## MoZrHf2C4 (C2/m), (010) slab, film thickness 6.5 Å
GGA-PBEsol results
remark: doubtful: it includes the strain energy of another functional's geometry
surface energy: 3.3 J/m2

## ZnCoO3 (R-3), neutral antisite cobalt on the zinc sublattice, 40-atom supercell, elemental reference states
SCAN results
remark: doubtful: it includes the strain energy of another functional's geometry
formation energy: 0.3 eV

## CaWO4 (I41/a), neutral H interstitial, 24-atom cell
AM05 results
computed widest gap near the Fermi level: 3.382 eV
computed gap between filled and empty levels: 0.339 eV

## tetragonal SiS2 (I-42d), neutral S interstitial, 24-atom cell
r²SCAN results
largest shift of a host atom: 0.987 Å

## PbMgS2 (Pmmn), (010) slab, film thickness 8.5 Å
r²SCAN results
computed band gap: 1.6 eV

## ordered Hf0.5Zr0.5O2 (Pc)
GGA-PBEsol results
computed band gap: 3.9 eV

## ordered TiGe0.5Si0.5O4 (C2)
MACE-MPA-0 (machine-learned potential) results
shear modulus (Hill average): 10.17 GPa
Young's modulus (Hill average): 25.50 GPa
highest zone-centre vibration of the computed cell: 1008 cm⁻¹
Poisson's ratio (Hill average): 0.253
longitudinal speed of sound in a polycrystal: 3.708 km/s
transverse speed of sound in a polycrystal: 2.131 km/s

## ordered MoS0.5Se0.75Te0.75 (P3m1), neutral vacancy on the tellurium sublattice (site 2 of 3), 36 atoms per supercell
rev-vdW-DF2 results
computed gap between filled and empty levels: 0.150 eV

## LaSbTe (P4/nmm), (100) surface, 10.9 Å film
optB88-vdW results
work function: 4.6 eV

## rock salt silicon carbide, (001) slab, film thickness 12.2 Å
LDA results
work function: 4.8 eV
experimental value: SiC (hexagonal, P63mc): work function 4.4 eV (300 K)

## hafnia, film with its surfaces parallel to the (101) planes, approximately 9 Å thick
GGA-PBEsol results
electron affinity: 2.6 eV

## SiGe (Cm), neutral Ge vacancy (site 5 of 6), 36-atom cell
optB86b-vdW results
computed gap between filled and empty levels: 0.000 eV

## Ru2ThGe2 (I4/mmm), arsenic dopant on a germanium site, site fraction 1/10
GGA-PBEsol results
density of states within about 0.4 eV of the Fermi level: 0.480 states/eV per atom

## 1T-tantalum disulfide, 2D slab, number of layers: 4
LDA results
work function: 5.4 eV
experimental value: TaS2 (P-3m1): work function 5.2 eV

## chalcopyrite silver indium sulfide, (110) slab, film thickness 4.1 Å
HSE06@PBE results
electron affinity: 3.8 eV

## Bi2SSeTe, 2D slab
LDA results
lattice constant a: 4.100 Å
lattice constant b: 7.102 Å
mean distance to the nearest neighbour: 2.900 Å
height between the outermost atoms: 6.856 Å
mean distance from Bi to its 6 nearest neighbours: 2.924 Å

## ordered Ge0.1Si0.9 (R3m), neutral antisite silicon on the germanium sublattice, 40-atom supercell, Ge-rich conditions
r²SCAN results
formation energy: -0.1 eV

## rock salt potassium chloride (Fm-3m), (001) slab, film thickness 6.2 Å
HSE results
computed band gap: 6.2 eV
experimental value: bulk KCl (rocksalt, Fm-3m): band gap 8.4 eV

## ordered Ga0.8Al0.2As (Imm2), (100) slab, film thickness 8.1 Å
HSE06@PBE results
electron affinity: 3.7 eV

## ordered W0.25Mo0.75S0.75Te1.25 (Cm), neutral vacancy on the molybdenum sublattice (site 1 of 3), 24-atom supercell, elemental reference states
rVV10 results
formation energy: 3.3 eV

## NiTiGe (Pnma), (100) slab, film thickness 9.2 Å
GGA-PBE results
surface energy: 2.2 J/m2

## GaB2As3 (P3m1), neutral lithium at an interstitial site, 24-atom supercell, elemental reference states
optB88-vdW results
remark: doubtful: it includes the strain energy of another functional's geometry
formation energy: 1.2 eV

## AlTi2C MAX phase, (10-10) slab, film thickness 10.6 Å
GGA-PBE results
density of states within about 0.2 eV of the Fermi level: 0.710 states/eV per atom

## WTiCN (P3m1)
MACE-MPA-0 (machine-learned potential) results
volume: 10 Å³/atom

## orthorhombic MgGeN2 (Pna21), (010) surface, 10.0 Å film
PBE+D3 results
ionization potential: 5.3 eV

## HfZnCu2S4 (I-4), cobalt dopant on a copper site (site 1 of 2), site fraction 1/8
GGA-PBE results
computed widest gap near the Fermi level: 0.380 eV
computed gap between filled and empty levels: 0.000 eV

## ordered GaTe0.5Se0.5 (P-6m2)
PBEsol+D3(BJ) results
computed gap between filled and empty levels: 0.073 eV

## zinc blende gallium antimonide (F-43m), (110) slab, film thickness 8.6 Å
LDA results
ionization potential: 4.7 eV
experimental value: ionisation energy 4.91 eV ((110) face)

## tantalum digermanide (P6_222), (0001) slab, film thickness 6.8 Å
rSCAN results
work function: 4.5 eV

## HfSiO4 (Pmn21), (100) surface, 4.5 Å film
HSE06@PBE results
computed smallest direct gap: 4.864 eV

## BaAg2TiS4 (I222), (010) surface, 10.5 Å film
r²SCAN results
electron affinity: 4.6 eV

## orthorhombic germanium monosulfide (Pnma), 2D slab, number of layers: 2
LDA results
electron affinity: 3.8 eV
experimental value: GeS (Pnma): electron affinity 4.11 eV (photoemission ionisation energy minus band gap)